Computed values

Formula & Symmetry & System & lab value & Theory & Remark & Result \\
\hline
Mg4GaSn5 & P4/mmm & - & - & r2SCAN & - & atomic volume 23.4 Å3/atom \\
SnO & P212121 & (010) surface, 8.2 Å film & SnO (P4/nmm): ionisation energy 4.65 eV (film, p-type, measured in air, photoelectron spectroscopy in air) & HSE06 & - & VBM depth below vacuum 5.63 eV \\
Zr2N2O & C2/m & - & - & r2SCAN+D3(BJ)-ATM & - & formation enthalpy -2.35 eV atom⁻¹ \\
LiVSe$_2$ & R3m & - & - & PET-OMAD-S+D3(BJ) (machine-learned potential) & - & elastic modulus C$_{44}$ 49.11 GPa; ν$_{VRH}$ 0.237; longitudinal sound velocity v$_l$ (polycrystalline) 5.031 km s⁻¹; transverse elastic wave velocity in the polycrystal 2.953 km s⁻¹; θ$_D$^el 390.9 K \\
La$_2$PdCu$_3$Al$_4$ & C222 & Li incorporated on the Cu sublattice (Li$_\text{Cu}$) (4-fold site), 1 out of 9 & - & PBEsol & - & D(E) averaged from about 0.4 eV below to about 0.4 eV above E$_F$ 0.677 states/eV per atom \\
TaAg$_4$ & I4/m & - & - & r2SCAN+SOC & - & atomic volume 17.1 Å3/atom \\
Ni$_2$Cu$_7$ & P-62m & Pd incorporated on the Cu sublattice (Pd$_\text{Cu}$) (13-fold site), dopant: Pd, 4.76% & - & MS0 & - & D(E) averaged from about 0.4 eV below to about 0.4 eV above E$_F$ 0.639 states/eV per atom \\
KCuBi$_2$S$_4$ & P2$_1$ & Ca incorporated on the K sublattice (Ca$_\text{K}$), 1 out of 4 & - & GAM & doubtful: it includes the strain energy of another functional's geometry & substitutional energy 0.12 eV \\
RuCuAl & F-43m & Mo incorporated on the Ru sublattice (Mo$_\text{Ru}$), dopant: Mo, 12.5% & - & r2SCAN & - & calculated HOMO-LUMO gap 0.000 eV \\
(100)-oriented Zr$_2$IrPtSi$_2$ surface & Pmn2$_1$ & 7.8 Å thick film & - & r2SCAN+SOC & - & D(E) averaged from about 0.2 eV below to about 0.2 eV above E$_F$ 0.655 states/eV per atom \\
(11-20)-oriented LaSc$_2$NO$_2$ surface & P-3m1 & 8.0 Å thick film & - & HSE06 & - & D(E) averaged from about 0.2 eV below to about 0.2 eV above E$_F$ 0.233 states/eV per atom \\
Pb$_2$SeTe & P4/mmm & - & PbSe0.5Te0.5 (alloy, Fm-3m): band gap 0.3 eV (300 K, optical gap) & PBEsol & - & calculated HOMO-LUMO gap 0.194 eV; calculated largest spacing between adjacent energy levels near the Fermi level 0.358 eV \\
Au$_2$SiTe$_4$ & I-42m & - & - & PET-OMat-S (machine-learned potential) & - & elastic modulus C$_{44}$ 7.78 GPa; ν$_{VRH}$ 0.397; longitudinal sound velocity v$_l$ (polycrystalline) 2.223 km s⁻¹; transverse elastic wave velocity in the polycrystal 0.919 km s⁻¹; θ$_D$^el 98.71 K \\
Pt$_2$GeSi$_2$ & P2$_1$/m & - & - & PET-MAD-S 1.6 (machine-learned potential) & - & atomic volume 17.0 Å3/atom \\
Fe$_2$Co$_3$ & - & (0001)-oriented slab, t$_{film}$ ≈ 10 Å, surface ∥ parent {111}_cubic, outermost Fe → Ru & - & LDA & - & D(E) averaged from about 0.2 eV below to about 0.2 eV above E$_F$ 1.487 states/eV per atom; spin polarization near the Fermi level -4.51 %; largest on-site spin moment 1.144 μB \\
BaScSi & P4/nmm & (100) surface, 9.5 Å film & - & PBEsol & - & WF 2.91 eV \\
Si4C3Ge & Pmc21 & (110) surface, 8.6 Å film & - & HSE06 & - & calculated band gap 1.65 eV \\
LaAu$_4$AgGa$_2$ & R-3m & neutral Ga on the Ag site (Ga$_\text{Ag}$), 32-atom supercell & - & HSE06 & - & D(E) averaged from about 0.4 eV below to about 0.4 eV above E$_F$ 0.311 states/eV per atom \\
α-trisilicon tetranitride & P31c & Re incorporated on the Si sublattice (Re$_\text{Si}$) (site 1 of 2), 1 out of 12 & - & vdW-DF & - & total spin magnetic moment of the cell 1 μB; largest on-site spin moment 0.677 μB \\
fluorite-type PtIn$_2$ & - & - & - & HSEsol & - & D(E) averaged from about 0.4 eV below to about 0.4 eV above E$_F$ 0.324 states/eV per atom \\
Sc$_3$Pd$_2$In$_3$ & P-62m & neutral missing Pd atom (v$_\text{Pd}$), 24-atom supercell & - & AM05 & - & D(E) averaged from about 0.4 eV below to about 0.4 eV above E$_F$ 0.664 states/eV per atom \\
MgNi$_4$Zn & F-43m & In incorporated on the Zn sublattice (In$_\text{Zn}$), 1 out of 4 & - & optB86b-vdW & - & D(E) averaged from about 0.4 eV below to about 0.4 eV above E$_F$ 0.968 states/eV per atom \\
YScIrNi & F-43m & neutral Ir on the Y site (Ir$_\text{Y}$), 32-atom supercell & - & r2SCAN & - & D(E) averaged from about 0.4 eV below to about 0.4 eV above E$_F$ 0.618 states/eV per atom \\
(110)-oriented Nb$_2$RhAu$_2$ surface & Immm & 9.3 Å thick film & - & PBEsol & - & WF 4.89 eV \\